{"compound": "tetragonal ScAgCr2O8", "space_group": "I-4m2", "system": "5 GPa", "method": "PET-OMat-S (machine-learned potential)", "atomic volume [Å³/atom]": 12}
{"compound": "trigonal Sc2GeSb2Te7", "space_group": "P-3m1", "system": "biaxially strained by +2% in the (0001) plane", "method": "SCAN+rVV10", "atomic volume [Å³/atom]": 32}
{"compound": "AlGa3N4", "space_group": "Amm2", "method": "MACE-MPA-0 (machine-learned potential)", "atomic volume [Å³/atom]": 12}
{"compound": "RbSrH2F", "space_group": "P4/mmm", "method": "PBEsol", "atomic volume [Å³/atom]": 21}
{"compound": "orthorhombic ordered Mg0.8Zn0.2O", "space_group": "Immm", "system": "4 GPa", "method": "PBEsol", "atomic volume [Å³/atom]": 9}
{"compound": "monoclinic Ga4AlAs3N2", "space_group": "C2", "system": "16 GPa", "method": "PBEsol", "atomic volume [Å³/atom]": 15}
{"compound": "monoclinic LiSr2LaSe4", "space_group": "P2/m", "method": "PET-OMat-S (machine-learned potential)", "atomic volume [Å³/atom]": 29}
{"compound": "monoclinic Ba5SrO2Se4", "space_group": "C2/m", "method": "r2SCAN", "atomic volume [Å³/atom]": 31}
{"compound": "monoclinic Al2Se3 (aluminium selenide)", "space_group": "Cc", "system": "biaxially strained by +1% in the (001) plane", "method": "PBEsol+D3(BJ)", "atomic volume [Å³/atom]": 24, "experimental value": "unstrained Al2Se3 (Cc): volume 24.63 Å³/atom (diffraction)"}
{"compound": "trigonal NbTi3Sb2P2", "space_group": "P3m1", "method": "MS-B86bl", "atomic volume [Å³/atom]": 18}
{"compound": "tetragonal BeCdO2", "space_group": "I-42d", "system": "6 GPa", "method": "PBEsol+D3(BJ)-ATM", "atomic volume [Å³/atom]": 10}
{"compound": "orthorhombic WRuCoNi", "space_group": "Pmmm", "system": "biaxially strained by +3% in the (001) plane", "method": "PET-OMat-S (machine-learned potential)", "atomic volume [Å³/atom]": 13}
{"compound": "V2CSn MAX phase", "method": "r2SCAN", "atomic volume [Å³/atom]": 13}
{"compound": "ZrTi2InB", "space_group": "P4/mmm", "method": "AM05", "atomic volume [Å³/atom]": 17}
{"compound": "tetragonal ScZr3Sn2", "space_group": "P-4m2", "method": "AM05", "atomic volume [Å³/atom]": 22}
{"compound": "cubic ScCu4Ga", "space_group": "F-43m", "method": "HSE06", "atomic volume [Å³/atom]": 14}
{"compound": "rock-salt tin monotelluride", "system": "+3% uniaxial strain parallel to [110]", "method": "HSE06", "atomic volume [Å³/atom]": 32, "experimental value": "unstrained SnTe (Fm-3m): volume 31.55 Å³/atom (diffraction)"}
{"compound": "trigonal Ir3Si2", "space_group": "P-3m1", "method": "r2SCAN", "atomic volume [Å³/atom]": 14}
{"compound": "wurtzite BeO", "space_group": "P63mc", "system": "-1.5% biaxial strain in the (11-20) plane", "method": "PBEsol", "atomic volume [Å³/atom]": 7, "experimental value": "unstrained BeO (P63mc): volume 6.90 Å³/atom (diffraction)"}
{"compound": "Ge5S4Se", "space_group": "R-3m", "method": "N12", "atomic volume [Å³/atom]": 20}
{"compound": "cubic TaRuSb", "space_group": "F-43m", "method": "PBEsol", "atomic volume [Å³/atom]": 19}
{"compound": "Si2CGe", "space_group": "P63mc", "method": "r²SCAN+D3(BJ)", "atomic volume [Å³/atom]": 15}
{"compound": "tetragonal Zr3Te", "space_group": "P4/mmm", "method": "r²SCAN+rVV10", "atomic volume [Å³/atom]": 25}
{"compound": "trigonal GaB2As2Sb", "space_group": "P3m1", "method": "r2SCAN", "atomic volume [Å³/atom]": 18}
{"compound": "triclinic RbLi2InBr5Cl", "space_group": "P1", "system": "4 GPa", "method": "WC", "atomic volume [Å³/atom]": 26}
{"compound": "tetragonal Hf2GaSb3", "space_group": "P-4m2", "system": "3 GPa", "method": "HISS", "atomic volume [Å³/atom]": 21}
{"compound": "tetragonal MgPt4PdSb", "space_group": "P4/mmm", "method": "PBEsol", "atomic volume [Å³/atom]": 17}
{"compound": "Au3In2Sn", "space_group": "R32", "method": "TM", "remark": "doubtful: it relaxed to a cell whose proportions differ from the given one's by over 8%", "atomic volume [Å³/atom]": 22}
{"compound": "rhombohedral MgCdZn3Se5", "space_group": "R3m", "method": "PBEsol", "atomic volume [Å³/atom]": 24}
{"compound": "monoclinic Cu2ZnGeSeS3", "space_group": "Cm", "method": "HSE06", "atomic volume [Å³/atom]": 20}
{"compound": "orthorhombic LaNi4Sn", "space_group": "Cmmm", "method": "PET-OMat-S (machine-learned potential)", "atomic volume [Å³/atom]": 16}
{"compound": "monoclinic BaN6 (barium diazide)", "space_group": "P21/m", "method": "PBEsol", "atomic volume [Å³/atom]": 16}